Simulation summary

1. Sn<sub>2</sub>OF<sub>2</sub> (C2/m), (001) biaxial strain, ε = -1%: rev-vdW-DF2 calculated smallest direct gap 2.499 eV
2. ordered Mg<sub>0.25</sub>Cd<sub>0.5</sub>Hg<sub>0.25</sub>Te (Cm), -1.2% strain applied along the [001] axis: PBE+D3(BJ) calculated smallest direct gap 0.731 eV
3. clausthalite (lead selenide): GW (G0W0@PBE) calculated smallest direct gap 0.776 eV [measured: smallest direct gap 0.29 eV (rocksalt, 300 K, direct)]
4. NaInF<sub>4</sub> (R-3m): B3LYP calculated smallest direct gap 6.893 eV
5. YGe2SbTe5 (P3m1), +1.5% biaxial strain in the (0001) plane, other dimensions held: HSE06@PBE calculated smallest direct gap 0.855 eV
6. ordered In<sub>0.5</sub>Ga<sub>0.5</sub>P (P3m1), +4.5% [11-20]/[1-100] shear strain: TASK calculated smallest direct gap 1.521 eV [measured: unstrained In0.5Ga0.5P (alloy, F-43m): band gap 1.9 eV (298 K, direct, random alloy (disordered Ga/In))]
7. zincblende Si<sub>0.5</sub>Ge<sub>0.5</sub>, +3.6% [110]/[001] shear strain: DFT-PBE calculated smallest direct gap 1.047 eV
8. ordered PbS<sub>0.25</sub>Se<sub>0.75</sub> (P-6m2): r2SCANh calculated smallest direct gap 1.919 eV
9. luzonite-type Ga<sub>0.75</sub>In<sub>0.25</sub>N: PBE0 calculated smallest direct gap 2.913 eV [measured: Ga0.75In0.25N (alloy, P63mc): band gap 2.55 eV (film, 105 nm, 295 K, optical transmission)]
10. Al2InGaO6 (R3): PBE0@PBE calculated smallest direct gap 5.231 eV
11. Ga<sub>6</sub>AlP<sub>3</sub>As<sub>4</sub> (R3m): DFT-r2SCAN calculated smallest direct gap 1.351 eV
12. ordered Ge<sub>0.75</sub>Si<sub>0.25</sub> (R3m), (11-20) biaxial strain, ε = +1.2%: GW (G0W0@PBE) calculated smallest direct gap 0.947 eV